Calculated properties

According to rVV10, C12H8AuN5O3 (space group C2) has a m_e* of 4.00 m_e.

At the vdW-DF3-opt2 level, L12 AuCu3 (space group Pm-3m) (+3.6% shear strain between [001] and [110]) shows a mean density of states in a window of roughly ±0.2 eV centred on E_F of 0.293 states/eV per atom, a ⟨v_F⟩ of 8.619 10⁵ m/s, an energy relative to the unstrained structure of 2.809 meV per atom and a τ_shear of 2.382 GPa.

At the DFT (PBEsol) level, AuSr2Sb (space group Fm-3m, No. 225) shows an E_form of -0.91 eV atom⁻¹.

At the DFT (r2SCAN) level, Al3Cu5Ag4 (space group P3m1, No. 156) shows a mean density of states in a window of roughly ±0.4 eV centred on E_F of 0.253 states/eV per atom.

At the DFT (PBEsol) level, TlAlPAs (space group I41md) (on the lattice of ScAlPAs) shows a mean density of states in a window of roughly ±0.2 eV centred on E_F of 0.388 states/eV per atom.

According to SevenNet-l3i5+D3(BJ) (machine-learned potential), NaAlTiSe4 (space group I-4) has a G_VRH of 4.60 GPa, a modulus of elasticity (Hill average) of 12.83 GPa, an elastic tensor component C11 of 38.71 GPa, an elastic tensor component C12 of 16.94 GPa, an elastic tensor component C13 of 18.63 GPa and an elastic tensor component C33 of 18.12 GPa.

According to hybrid DFT (HSE06), AuNb (space group P4/mmm, No. 123) ((001) biaxial strain, ε = -1%) (remark: doubtful) has an energy relative to the unstrained structure of 3.398 meV per atom.

At the DFT (r2SCAN) level, orthorhombic CuSrO2 (uniaxially strained by +1% along [010]) shows a mean density of states in a window of roughly ±0.2 eV centred on E_F of 0.358 states/eV per atom, a spin polarization around the Fermi energy of -69.15 %, a largest local magnetic moment (spin contribution) of 0.566 μB, an energy relative to the unstrained structure of 0.576 meV per atom and a uniaxial stress (tension positive) of 1.304 GPa.

According to M06-HF, α-Cu2BaSe2 ((001) biaxial strain, ε = -1.2%) has a computed bandgap energy of 6.86 eV. Experimentally, unstrained Cu2BaSe2 (Pnma) has a band gap of 1.8 eV (powder, 295 K, diffuse reflectance).

At the DFT (r2SCAN) level, Hg4Sr2Ba (space group Immm, No. 71) ((001) biaxial strain, ε = -3%) shows a computed bandgap energy of 0.00 eV.

At the HSEsol level, Ni5Fe (space group P4/mmm, No. 123) ((001) biaxial strain, ε = +2%) shows a mean density of states in a window of roughly ±0.2 eV centred on E_F of 0.451 states/eV per atom, a spin polarization around the Fermi energy of -49.66 % and a largest local magnetic moment (spin contribution) of 3.210 μB.

According to MACE-MPA-0 (machine-learned potential), In2Ag6Au3 (space group C2/m, No. 12) has a bulk elastic modulus of 85 GPa.

At the PET-OMAD-S (machine-learned potential) level, CaSn2Bi2 (space group R-3m) (-3% biaxial strain in the (10-10) plane) shows a volume of 30.5 Å^3/atom.

According to rVV10, C6Al2Cl10N2S4 (space group P-1, No. 2) (at a pressure of 0.5 GPa) has a volume of 21.0 Å^3/atom. In the lab, C6Al2Cl10N2S4 (P-1) at ambient pressure shows a volume of 22.63 Å³/atom (293 K, diffraction).

At the DFT (LDA) level, Sr4Pd2Au (space group R3m) (R3m order with 75% unlike pairs) (remark: doubtful: it includes the strain energy of another functional's geometry) shows a relative energy taking the R-3m atomic ordering with 100% unlike-species pairs as zero of -5.602 meV per atom.

According to AM05, InAuNb (space group P63/mmc, No. 194) has a mean density of states in a window of roughly ±0.2 eV centred on E_F of 0.971 states/eV per atom.

At the DFT (PBEsol) level, Ni4Co2FeMn (space group Pmm2, No. 25) ((001) biaxial strain, ε = -3%) shows a volume of 10.4 Å^3/atom.

According to DFT (PBEsol), IrMn3 (space group P63/mmc, No. 194) (at a pressure of 2 GPa) has a bulk elastic modulus of 339 GPa.

According to DFT (PBEsol), BiAgBa (space group P63/mmc, No. 194) ((11-20) biaxial strain, ε = +1.5%) has a perpendicular strain ε_⊥ along the (11-20) normal of -0.891 %.

According to hybrid DFT (HSE06), SnNiIrZr (space group R3m, No. 160) has a computed bandgap energy of 0.00 eV.

According to HSE06+D3(BJ), Ti2PtTe6 (space group C2/m) (at 6 GPa) has a computed bandgap energy of 0.00 eV.

At the DFT (PBEsol) level, AlSc5N6 (space group P4/mmm, No. 123) shows a volume of 10.8 Å^3/atom.

According to N12, VNi2PO7 (space group Cm, No. 8) (parallel spins) (remark: doubtful: the cell isn't fully relaxed) has a volume of 10.7 Å^3/atom.

At the DFT (r2SCAN) level, CaRu2BPb2 (space group P4/mmm, No. 123) shows a crystallographic density D_x of 9.390 g/cc, a mean NN distance of 2.523 Å, an a-axis lattice constant of 4.250 Å, a lattice parameter c of 6.535 Å and an avg. NN distance at the Pb site (5 neighbors) of 2.808 Å.